{"formula": "BiInGa2O6", "sg": "R-3", "case": "R-3 ordering, 0% unlike pairs", "xc": "GGA-PBE", "atomic volume [Å3/atom]": 14}
{"formula": "In3PSb2", "sg": "P3m1", "xc": "PET-MAD-S 1.6 (machine-learned potential)", "atomic volume [Å3/atom]": 32}
{"formula": "NiGeAs", "sg": "F-43m", "xc": "LDA (VWN)", "density of states N(E) averaged over approximately E_F ± 0.2 eV [states/eV per atom]": 0.571, "mean magnitude of the group velocity on the Fermi surface [10⁵ m/s]": 6.277}
{"formula": "B2 NiAl", "case": "keeping the NiMn lattice", "xc": "r²SCAN", "density of states N(E) averaged over approximately E_F ± 0.2 eV [states/eV per atom]": 0.421, "mean magnitude of the group velocity on the Fermi surface [10⁵ m/s]": 7.378, "maximum site-projected spin moment [Bohr magnetons]": 0.000}
{"formula": "ordered InP0.75As0.25", "sg": "Pm", "xc": "GFN1-xTB (tight binding)", "θ_D from elastic constants [K]": 240.2}
{"formula": "Hf2Zr4C3N3", "sg": "C2/m", "case": "(100)-plane biaxial strain: +2.4%", "xc": "GGA-PBE", "lattice parameter a [Å]": 10.28, "b [Å]": 4.740, "length of lattice vector c [Å]": 6.721, "density [g/cm3]": 8.580, "nearest-neighbor distance averaged over all atoms [Å]": 2.307, "shortest Zr–neighbor distance in the first coordination shell [Å]": 2.310}
{"formula": "Ge2SiN4", "sg": "P21/m", "case": "+1% uniaxial strain along [001]", "xc": "GGA-PBE", "longest center-to-vertex distance in the Ge coordination polyhedron [Å]": 1.876, "average transverse strain [%]": -0.277}
{"formula": "A15 V3Si", "sg": "Pm-3n", "xc": "PET-OMat-S (machine-learned potential)", "ΔH_f [eV/atom]": -0.5, "expt.": "formation enthalpy -185.6 kJ/mol (powder, calorimetry)"}
{"formula": "MgCd2HgTe4", "sg": "Cm", "xc": "PBE0@PBE", "calculated energy band gap [eV]": 1.9}
{"formula": "CuAu-type Ga0.5In0.5P", "case": "P = 1.5 GPa", "xc": "r²SCAN", "remark": "without LO-TO splitting", "top zone-centre optical mode [cm-1]": 353, "expt.": "Ga0.5In0.5P (alloy, F-43m) at ambient pressure: highest zone-centre phonon 372 cm⁻¹ (infrared transmission)"}
{"formula": "CuSe", "sg": "P42/mmc", "xc": "r²SCAN", "remark": "without LO-TO splitting", "top zone-centre optical mode [cm-1]": 245, "expt.": "CuSe (hexagonal CuSe, P63/mmc): highest zone-centre phonon 262 cm⁻¹ (powder, micro-Raman spectroscopy)"}
{"formula": "Ba2ZnTeO6", "sg": "Fm-3m", "case": "(001)-plane biaxial strain: -1%", "xc": "GGA-PBEsol", "remark": "without LO-TO splitting", "top zone-centre optical mode [cm-1]": 687}
{"formula": "Co3NiV8", "sg": "Pm-3m", "xc": "GGA-PBEsol", "density of states N(E) averaged over approximately E_F ± 0.4 eV [states/eV per atom]": 1.553, "spin polarisation in the vicinity of the Fermi level [%]": 5.12}
{"formula": "Hf2ZrGeO8", "sg": "Cm", "xc": "PBEsol+U", "calculated energy band gap [eV]": 3.5}
{"formula": "Ni2GeSi", "sg": "P21/m", "case": "at 5 GPa", "xc": "GGA-PBE", "density of states N(E) averaged over approximately E_F ± 0.2 eV [states/eV per atom]": 0.275}
{"formula": "wurtzite GaN", "case": "uniaxial strain ε = +1.5% along [11-20]", "xc": "PET-OMat-S (machine-learned potential)", "energy relative to the unstrained structure [meV atom⁻¹]": 2.511, "uniaxial normal stress (compression negative) [GPa]": 4.410}